Calculated properties

[DFT (PBE)] zinc blende WN: ρ_calc = 12.92 g/cm^3, average nearest-neighbor distance = 2.021 Å, unit cell dimension a = 4.668 Å, minimum distance from W to any other atom = 2.021 Å; vs observed: WN (phase not stated): density 15940 kg/m³
[r2SCAN meta-GGA] ordered Mg₀.₂₅Cd₀.₅Zn₀.₂₅Se (space group P1): ρ_calc = 4.920 g/cm^3, average nearest-neighbor distance = 2.534 Å, unit cell dimension a = 8.416 Å, lattice parameter b = 8.443 Å, cell length c = 8.443 Å
[DFT (PBE)] Cl4 Cs1 Mn1 Rb1 (space group I4mm), spins alternating (110) planes: ρ_calc = 3.123 g/cm^3, average nearest-neighbor distance = 2.793 Å
[DFT-LDA] As3 Ga6 P1 Sb2 (space group Pmm2): ρ_calc = 5.415 g/cm^3, average nearest-neighbor distance = 2.465 Å, unit cell dimension a = 4.055 Å, lattice parameter b = 4.055 Å, cell length c = 17.11 Å, ⟨d⟩ from the Ga site to its 4 NNs = 2.481 Å
[DFT (PBE)] cubic MoC: ρ_calc = 8.632 g/cm^3, average nearest-neighbor distance = 2.182 Å, unit cell dimension a = 4.363 Å, ⟨d⟩ from the Mo site to its 6 NNs = 2.182 Å; vs observed: density 9.15 g/cm³ (fcc), a = 4.28 Å (face-centred cubic, quenched from Mo-C melt, alongside Mo2C)
[r2SCAN meta-GGA] Ce1 Ir5 (space group P6/mmm): ρ_calc = 17.59 g/cm^3, average nearest-neighbor distance = 2.704 Å, unit cell dimension a = 5.261 Å, cell length c = 4.337 Å, ⟨d⟩ from the Ce site to its 18 NNs = 3.285 Å; vs observed: a = 5.282, c = 4.328 Å (diffraction)
[r2SCAN meta-GGA] B1 In1 P2 (space group P-3m1): ρ_calc = 4.514 g/cm^3, average nearest-neighbor distance = 2.364 Å, unit cell dimension a = 3.173 Å, cell length c = 15.83 Å, ⟨d⟩ from the In site to its 6 NNs = 3.073 Å
[DFT (PBEsol)] In2SbAlAs4 (space group P3m1): ρ_calc = 5.107 g/cm^3, average nearest-neighbor distance = 2.608 Å, unit cell dimension a = 4.493 Å, cell length c = 12.61 Å, ⟨d⟩ from the Sb site to its 4 NNs = 2.608 Å